Calculated properties

| Crystal | Symmetry | Case | Method | Remark | Volume [Å³/atom] | measured |
|---|---|---|---|---|---|---|
| Ca2MgO3 | Immm | at 4.5 GPa | r2SCAN+D4 | - | 11.9 | - |
| orthorhombic BeZn$_2$S$_3$ | Imm2 | at 6 GPa | r2SCAN+D3(BJ)-ATM | - | 16.5 | - |
| wolframite-type MgMoO$_4$ | P2/c | - | r2SCAN+rVV10 | - | 10.8 | MgMoO4 (C2/m): volume = 13.23 Å³/atom (293 K, diffraction) |
| Pb3SnTi2O9 | P4mm | - | PBEsol | doubtful: it relaxed to a cell whose proportions differ from the given one's by over 8% | 13.0 | - |
| La3YBi4 | Cmmm | - | r2SCAN+SOC | - | 35.4 | - |
| hexagonal ordered Si$_{0.5}$Ge$_{0.5}$ | P$\bar{6}$m2 | +1% biaxial strain in the (0001) plane | PBEsol | - | 21.6 | - |
| hexagonal Ti$_2$MoAlC$_2$ | P6$_3$mc | - | PBEsol | - | 12.1 | - |
| monoclinic NiPt$_2$Au$_9$ | C2/m | +3% biaxial strain in the (001) plane | PET-OMat-S (machine-learned potential) | - | 17.2 | - |
| rhombohedral BaHfBi$_2$ | R$\bar{3}$m | -2% biaxial strain in the (0001) plane | r²SCAN | - | 33.5 | - |
| cubic ZrAuGa | F$\bar{4}$3m | +1.5% uniaxial strain along [001] | SevenNet-l3i5 (machine-learned potential) | - | 21.3 | - |
| triclinic Ag$_2$Hg$_2$Sc$_2$TeS$_5$ | P1 | - | PET-OMAD-S (machine-learned potential) | - | 25.1 | - |
| SnGeSSe | R3m | +3% biaxial strain in the (0001) plane | MS0 | - | 24.3 | - |
| monoclinic K$_2$MgZrS$_4$ | P2/m | - | vdW-DF3-opt1 | - | 22.4 | - |
| Cs2Au2Zn2Te3Se | Cm | - | BEEF-vdW | - | 36.0 | - |
| tetragonal Hf$_2$Si | I4/mcm | - | mBEEF | - | 18.1 | - |
| rhombohedral BaAuNiGa | R3m | - | HSE06 | - | 24.0 | - |